Simulation summary

1. monoclinic Sc5In2N7 (C2/m), neutral V(N) center (next to 1 In and 5 Sc), 42-atom cell: PBE mean outward shift of the defect site's first shell of neighbours 0.060 Å, largest shift of a host atom 0.236 Å
2. (100)-oriented tetragonal CoCdAs surface (P4/nmm), 6.0 Å film: PBEsol density of states within about 0.2 eV of the Fermi level 0.820 states/eV per atom, largest spin moment on one atom 0.001 μB
3. CdTiCl6 (C2), sheet, 1 layer: LAK (remark: doubtful: it includes the strain energy of another functional's geometry) energy of formation -1.69 eV per atom
4. VNi2, (001) film, about 8 Å thick: LDA density of states within about 0.2 eV of the Fermi level 1.415 states/eV per atom
5. rhombohedral Sb2SSeTe (R3m), nanosheet, 3 layers: r2SCAN+D3(BJ) mean distance to the nearest neighbour 2.821 Å, height between the outermost atoms 26.47 Å, mean spacing of the layers 9.730 Å
6. Pd (Fm-3m): PBEsol shear modulus (Hill average) 51.29 GPa, Young's modulus (Hill average) 142.1 GPa, elastic constant C11 243.3 GPa, elastic constant C12 186.1 GPa, elastic constant C44 75.82 GPa, Poisson's ratio (Hill average) 0.385 [measured: shear modulus 43 GPa (polycrystal), Young's modulus 124 GPa (fcc), C11 227.1 GPa (single crystal, 300 K), C12 176.1 GPa (fcc), C44 70.8 GPa (fcc, single crystal), Poisson's ratio 0.39 (polycrystal, 295 K)]
7. Sn2Pt2Se5S3, sheet: HSE06@PBE (remark: doubtful: the reference from which the result counts may be unsound) electron affinity 4.35 eV
8. (110)-oriented monoclinic ordered Na0.5Li0.5O2 surface (P2/m), 10.2 Å film: PBEsol density of states within about 0.2 eV of the Fermi level 0.951 states/eV per atom